First-principles data

Experiment gives CuAl2 (I4/mcm) a volume of 14.96 Å³/atom (diffraction). Calculations on CuAl2 in I4/mmm with GGA-PBE yield a V/N of 14.8 A^3/atom.
Calculations on monoclinic GaAl2P3 in Cm with GFN1-xTB (tight binding) yield a V/N of 21.8 A^3/atom.
Calculations on Mn2FeCo9 in P4/mmm with MEAM (force field) yield a V/N of 11.2 A^3/atom.
Calculations on rhombohedral Al2In2NAs3 in R3m with DFT-LDA yield a V/N of 21.7 A^3/atom.
Calculations on tetragonal ordered Sn0.125Ge0.125Si0.75 in P-42m (P = 6 GPa) with GFN1-xTB (tight binding) yield a V/N of 21.9 A^3/atom.
When LiOH (P4/nmm) is measured, the volume is 9.08 Å³/atom (diffraction). Calculations on tetragonal LiOH (anhydrous lithium hydroxide) in P4/nmm with PET-OMat-S+D3(BJ) (machine-learned potential) yield a V/N of 8.4 A^3/atom.
Calculations on MgZnO2 in R-3m with PBEsol+U+D4 yield a V/N of 9.4 A^3/atom.
With r2SCAN+D3(BJ), we obtain for AlBP2 in Pmm2 a V/N of 19.9 A^3/atom.